DFT results

* lanthanum yttrium aluminum oxide (La2YAlO6) (space group R-3, No. 148), point defect Lu_Y, substitution level 1/4: AM05 (remark: doubtful: it includes the strain energy of another functional's geometry) ΔE_sub -0.14 eV
* sodium lithium manganese telluride (NaLiMn3Te4) (space group Cm, No. 8): GGA-PBEsol mean atomic volume 27.4 Å^3/atom
* Hf6PdIn2 (space group P-62m), Sn substituting for In, 1 in 6: r²SCAN density of states within about 0.4 eV of the Fermi energy 0.811 states/eV per atom
* intermetallic PtCu5 (space group Cm, No. 8), point defect V_Cu^{0} (site 3 of 5), 36-atom simulation cell, Cu-rich chemical potentials: r²SCAN formation energy 1.12 eV
* intermetallic V4Rh (space group C2/m, No. 12), (010) face, thickness t = 6.2 Å: r²SCAN surface formation energy 2.84 J/m2
* KGeTe3 (space group P-1), (001) surface, 6.5 Å film: DFT-LDA calculated direct band gap 0.374 eV
* intermetallic MoRh5Ga4 (space group P4/mmm, No. 123): HSE (remark: doubtful: it includes the strain energy of another functional's geometry) enthalpy of formation -0.76 eV/atom
* gallium aluminum phosphide (Ga5Al3P8) (space group Pm, No. 6), point defect V_P^{0} (site 3 of 8), 32-atom simulation cell: DFT-LDA (remark: doubtful) net spin magnetic moment per cell 0.000 Bohr magnetons, highest spin magnetic moment among all atomic sites 0.000 Bohr magnetons
* GdB2, (11-20) film, about 8 Å thick, with Y for the outermost Gd: GGA-PBEsol average nearest-neighbour interatomic distance 2.035 Å, geometric thickness (center to center of the outermost atoms) 6.751 Å, distance from a substituent to the closest unsubstituted atom of the slab 2.748 Å
* Cd4HgS4Se (space group R3m, No. 160), (11-20) face, thickness t = 8.3 Å: HISS+SOC ionisation energy 6.71 eV
* HgGeF6 (space group R-3, No. 148), point defect Zn_Hg, substitution level 1/4: PET-OMat-S (machine-learned potential) ΔE_sub -2.45 eV
* BaSiF6 (barium hexafluorosilicate) (space group Fm-3m, No. 225), (110) face, thickness t = 9.0 Å: r²SCAN surface formation energy 0.53 J/m2
* Cs2RhF4Cl2 (space group I4/mmm, No. 139): GGA-PBEsol highest spin magnetic moment among all atomic sites 0.600 Bohr magnetons
* WSTe (space group Pm, No. 6), 2D sheet, 2-layer stack: r²SCAN EA 3.83 eV
* strontium calcium oxide (Sr2CaO3) (space group P-3m1, No. 164), (10-10) face, thickness t = 9.2 Å: GGA-PBEsol ionisation energy 3.13 eV
* chalcopyrite copper indium telluride, point defect Cd_In, substitution level 1/8: optB88-vdW (remark: doubtful: it includes the strain energy of another functional's geometry) ΔE_sub 0.12 eV
* barium gold phosphide (BaAu2P4) (space group Fddd, No. 70), (100) face, thickness t = 8.2 Å: GGA-PBEsol average nearest-neighbour interatomic distance 2.375 Å, z_max − z_min of the slab's atomic positions 7.401 Å, minimum interatomic distance 2.145 Å
* NiC2N2S2 (space group C2/m): BEEF-vdW mean atomic volume 17.3 Å^3/atom; vs measured: volume 15.96 Å³/atom (2 K, diffraction)
* Cd2Hg4STe5 (space group P3m1, No. 156), point defect V_Te^{0} (site 1 of 5), 36-atom supercell, elemental reference states: r²SCAN (remark: doubtful: the cell, or its vacuum, may be too small for this result) formation energy 1.32 eV
* CsRbHCl (space group R3m, No. 160): PBEsol+D3(BJ) enthalpy of formation -1.34 eV/atom
* magnesium scandium bromide (MgSc2Br6) (space group C2/m, No. 12), 2D sheet, 2-layer stack: r²SCAN calculated VBM–CBM gap 0.00 eV
* Al4PAs2Sb (space group I-4): PET-OMat-S (machine-learned potential) enthalpy of formation -0.41 eV/atom
* NpH2 (neptunium dihydride) (space group Fm-3m, No. 225), point defect Ti_Np, substitution level 1/8: GGA-PBEsol (remark: not the ground state) ΔE_sub -1.25 eV
* SrNi2In2 (space group C2/m): HSE density of states within about 0.2 eV of the Fermi energy 0.456 states/eV per atom
* chalcopyrite cadmium silicon arsenide, point defect Nb_Cd, substitution level 1/10: DD-PBE0 calculated HOMO-LUMO energy gap ΔE_HL 0.199 eV, net spin magnetic moment per cell 1 Bohr magnetons, highest spin magnetic moment among all atomic sites 0.636 Bohr magnetons
* rubidium gold zinc sulfide (RbAuZnS2) (space group C2/m, No. 12), point defect Se_S, substitution level 1/12: r²SCAN cell parameter a 6.088 Å, b 13.14 Å, lattice parameter c 6.362 Å, average nearest-neighbor distance at the 3-coordinate dopant site 2.480 Å, per-atom volume change ΔV/V_0 0.870 %
* orthorhombic barium metasilicate, point defect Se_O (site 2 of 3), substitution level 1/24: DFT-LDA (remark: doubtful: it includes the strain energy of another functional's geometry) ΔE_sub 4.22 eV
* intermetallic AgCuAl (space group P2_1/m, No. 11), (010) face, thickness t = 6.6 Å: r²SCAN surface formation energy 1.08 J/m2
* hafnium zirconium niobium nitride (Hf3ZrNb2N6) (space group P-6m2, No. 187), point defect V_N^{0} (next to 3 Hf and 3 Nb), 48-atom supercell, elemental reference states: GGA-PBEsol formation energy 3.07 eV
* uranium cobalt germanide (UCoGe) (space group Pnma, No. 62), (010) face, thickness t = 4.3 Å: rVV10 net magnetization 0.22 μ_B/atom
* Na2H2Cl3F (space group Pm): r²SCAN mean atomic volume 18.5 Å^3/atom
* L12 VCo3, point defect Ag_Co, substitution level 1/24: r²SCAN density of states within about 0.4 eV of the Fermi energy 0.817 states/eV per atom